DFT results

r²SCAN+rVV10, from the Fermi surface run on YThCCl2 (P3m1) finished: average Drude plasma frequency = 2.71 eV
r²SCAN+rVV10 run on rhombohedral As2CsCu3K2 (R-3m) finished: volume per atom = 25.3 Å^3/atom
r²SCAN+rVV10 run on Mo3Te4 (R-3) finished: crystallographic density D_x = 7.40 g/cc, decomposition energy (negative if stable) = -29 meV/atom, cohesive energy E_c = 4.29 eV/atom, density of states at the Fermi energy = 0.37 per eV per atom
r²SCAN+rVV10 run on NaSH (P4mm) finished: electron effective mass for density of states calculations = 0.45 m_0, effective electron mass m_n* in the direction of lowest mass = 0.37 m_0, effective electron mass m_n* in the direction of largest mass = 0.51 m_0, energy of the next band above the CBM at the same k-point, relative to the CBM = 2.14 eV, valence-band DOS effective mass = 5.21 m_0, minimum eigenvalue of the hole effective-mass tensor = 1.06 m_0
r²SCAN+rVV10 run on monoclinic GaS (C2/m) finished: effective mass of electrons = 0.37 m_0
r²SCAN run on PtZnSb (F-43m) finished: decomposition energy (negative if stable) = 55 meV/atom, density of states at the Fermi energy = 0.33 per eV per atom
PBEsol run on BaCaPd (I4mm) finished: volume per atom = 31.7 Å^3/atom
PBEsol with the coupling to phonons run on hexagonal PdTlYb (P-62m) finished: γ = 7.95 mJ/(mol K²)
the Bethe-Salpeter equation (on r²SCAN's bands) run on tetragonal CsF5Pb2 (I4/mmm) finished: lowest singlet exciton binding energy from the Bethe–Salpeter equation = 0.563 eV, first bright exciton energy above S_1 = 0.000 meV, total oscillator strength of the first bright excitonic transition = 5.59 per nm³, oscillator strength of the first bright exciton along its strongest polarization direction = 8.4 per nm³, singlet–triplet energy gap ΔE_ST = 244.9 meV
rev-vdW-DF2 run on monoclinic Se2W (C2/m) finished: enthalpy of formation = -0.46 eV/atom [experimental value: Se2W (P63/mmc): formation enthalpy -190 kJ/mol, or -0.64 eV per atom (at 298 K)]
r²SCAN run on rhombohedral Ag3Nb2RhS6 (R-3m) (remark: or more) finished: highest hole effective mass in any crystal direction = 50 m_0
r²SCAN+rVV10 run on PdTiS2 (P3m1) (remark: without LO-TO splitting) finished: highest Γ-point phonon frequency = 373 cm⁻¹